GGA-PBEsol run on CoAlO3 (R-3), under 6 GPa finished: lowest Γ-point phonon frequency excluding acoustic modes (imaginary reported as negative) = 314.8 cm^-1
r²SCAN run on Nb3WO8 (Cmmm) finished: largest W–ligand distance in the first coordination shell = 2.032 Å
GGA-PBE run on L10 NiFe (P4/mmm), biaxial ε_∥ = -2%, (001) plane finished: atomic volume = 11.2 Å^3/atom [experimental value: unstrained NiFe (P4/mmm): volume = 11.49 Å³/atom (diffraction)]
PET-OMat-S (machine-learned potential) run on defect chalcopyrite CdAl2Te4 (I-4), +1.5% biaxial strain in the (001) plane finished: atomic volume = 34.3 Å^3/atom
GGA-PBE run on LaAlSi (I41md), biaxial ε_∥ = -1%, (001) plane finished: perpendicular strain ε_⊥ along the (001) normal = 0.642 %
LDA run on WS2, sheet finished: vacuum work function = 5.80 eV
r²SCAN run on ZrTaW2Si8 (C222), -1% uniaxial strain parallel to [100] (remark: doubtful: it includes the strain energy of another functional's geometry) finished: strain energy = 2.830 meV/atom
HSE06@PBE run on GeSb2Te4, nanosheet (remark: doubtful) finished: electron affinity (EA) = 3.87 eV
PET-OMat-S (machine-learned potential) run on LiCa4GaAs4 (Cm), +0.8% uniaxial strain parallel to [001] finished: lowest Γ-point phonon frequency excluding acoustic modes (imaginary reported as negative) = 78.06 cm^-1
GGA-PBEsol run on ordered Ta0.5Nb0.5O2 (Pmmm), -2.4% uniaxial strain parallel to [010] finished: atomic volume = 11.5 Å^3/atom
r²SCAN run on Ba2SnPbO6 (I4/m) (remark: doubtful: it includes the strain energy of another functional's geometry) finished: E_f = -2.18 eV/atom
GGA-PBEsol run on ordered Al1.5Ga0.5O3 (R3), biaxial ε_∥ = -1%, (0001) plane finished: calculated smallest valence-to-conduction band gap at the same k-point = 5.006 eV [experimental value: Al1.5Ga0.5O3 (alloy, R-3c): band gap = 7.88 eV (film, XPS energy-loss onset)]